{"compound": "layered cesium antimony iodide", "system": "r2SCAN+rVV10 optimized structure", "method": "HSE06 with spin-orbit coupling", "calculated E_g (direct) [eV]": 1.71}
{"compound": "antifluorite lithia", "method": "r2SCANh", "calculated E_g (direct) [eV]": 7.13}
{"compound": "BeAl2O4", "space_group": "Pnma", "measured": "volume 8.14 Å³/atom (diffraction)", "method": "AM05", "average volume per atom [Å^3/atom]": 8.2}
{"compound": "scacchite (manganese dichloride)", "method": "SCAN", "remark": "in its own antiferromagnetic order", "net spin moment [μB per atom]": 0.00}
{"compound": "Ni3Si (trinickel silicide)", "space_group": "Pm-3m, No. 221", "measured": "Young's modulus 139.3 GPa", "method": "revPBE+D3", "G (polycrystalline average) [GPa]": 126, "E_iso [GPa]": 323, "orientation-averaged Poisson's ratio": 0.281, "single-crystal elastic constant C11 [GPa]": 358, "single-crystal elastic constant C12 [GPa]": 189, "single-crystal elastic constant C13 [GPa]": 189}
{"compound": "rock-salt BaS", "space_group": "Fm-3m", "measured": "volume 32.58 Å³/atom (diffraction)", "method": "HSE06+D3", "average volume per atom [Å^3/atom]": 31.4}
{"compound": "monoclinic dicopper tin trisulfide", "measured": "volume 20.06 Å³/atom (293 K, diffraction)", "method": "DFT (PBEsol)", "average volume per atom [Å^3/atom]": 19.6}
{"compound": "Yb2Ti2O7", "space_group": "Fd-3m", "method": "HSE06 hybrid DFT", "single-crystal elastic constant C33 [GPa]": 381, "single-crystal elastic constant C44 [GPa]": 105, "single-crystal elastic constant C66 [GPa]": 105}
{"compound": "Sr3Cu2Sc2O5S2", "space_group": "I4/mmm", "measured": "volume 15.42 Å³/atom (diffraction)", "method": "vdW-DF-cx", "average volume per atom [Å^3/atom]": 15.1}
{"compound": "Ba2O8V2Zn", "space_group": "P2_1/c, No. 14", "method": "r2SCAN meta-GGA", "a [Å]": 7.943, "unit-cell parameter b [Å]": 16.186, "c-axis lattice parameter [Å]": 6.153}
{"compound": "tetragonal sodium thiophosphate", "space_group": "P-42_1c, No. 114", "measured": "a = 6.956, c = 7.088 Å (tetragonal, powder XRD)", "method": "r2SCANh", "a [Å]": 6.921, "c-axis lattice parameter [Å]": 7.105}
{"compound": "rutile-type ruthenium oxide", "measured": "highest zone-centre phonon 716 cm⁻¹ (rutile, single crystal, B2g, highest of Raman-active modes only, Raman scattering)", "method": "BLYP", "remark": "without LO-TO splitting", "ω_max(Γ) [cm-1]": 650}
{"compound": "Cs2O12TeW3", "space_group": "P6_3, No. 173", "method": "RPBE", "remark": "it relaxed far from the starting structure", "calculated E_g (direct) [eV]": 2.98}
{"compound": "NaH3Se2O6 (sodium trihydrogen selenite)", "space_group": "P2_1/c, No. 14", "method": "AM05", "a [Å]": 5.867, "unit-cell parameter b [Å]": 5.036, "c-axis lattice parameter [Å]": 11.664, "β angle [°]": 117.40}
{"compound": "Au2Ti", "space_group": "I4/mmm, No. 139", "method": "HSE06 hybrid DFT", "remark": "in its own antiferromagnetic order", "net spin moment [μB per atom]": 0.00}
{"compound": "ZnCo2O4 (zinc cobaltite)", "space_group": "Fd-3m, No. 227", "method": "PBE+U", "average volume per atom [Å^3/atom]": 9.7}
{"compound": "CdCuO6Se2", "space_group": "P2_1/c, No. 14", "measured": "volume 14.13 Å³/atom (293 K, diffraction)", "method": "BEEF-vdW", "average volume per atom [Å^3/atom]": 16.0}
{"compound": "Ca3Fe2Si3O12", "space_group": "Ia-3d", "measured": "bulk modulus 157 GPa (andradite, garnet, single crystal, 298 K, adiabatic, 96 mol% andradite)", "method": "vdW-DF2", "bulk modulus B [GPa]": 131}
{"compound": "IrAs3", "space_group": "Im-3", "measured": "a = 8.467 Å (skutterudite, 298 K)", "method": "r2SCAN+D4", "a [Å]": 8.486}
{"compound": "chalcopyrite cadmium germanium arsenide", "space_group": "I-42d, No. 122", "measured": "formation enthalpy -64.8 kJ/mol, or -0.168 eV/atom", "method": "r2SCAN meta-GGA", "formation enthalpy [eV per atom]": -0.15}
{"compound": "layered lithium cobaltate", "measured": "volume 8.06 Å³/atom (diffraction)", "method": "r2SCAN+D3", "average volume per atom [Å^3/atom]": 7.8}
{"compound": "theta-copper dialuminide", "space_group": "I4/mcm, No. 140", "measured": "bulk modulus 117 GPa (powder, equation of state fit)", "method": "r2SCANh", "bulk modulus B [GPa]": 115}
{"compound": "ZrSiS (zirconium silicon sulfide)", "space_group": "P4/nmm, No. 129", "measured": "highest zone-centre phonon 347 cm⁻¹ (tetragonal PbFCl-type, single crystal, 300 K, Raman spectroscopy)", "method": "PBE+D3", "remark": "without LO-TO splitting", "ω_max(Γ) [cm-1]": 366}
{"compound": "BeBr2 (beryllium bromide)", "space_group": "Ibam, No. 72", "measured": "volume 26.77 Å³/atom (diffraction)", "method": "MS2", "average volume per atom [Å^3/atom]": 30.4}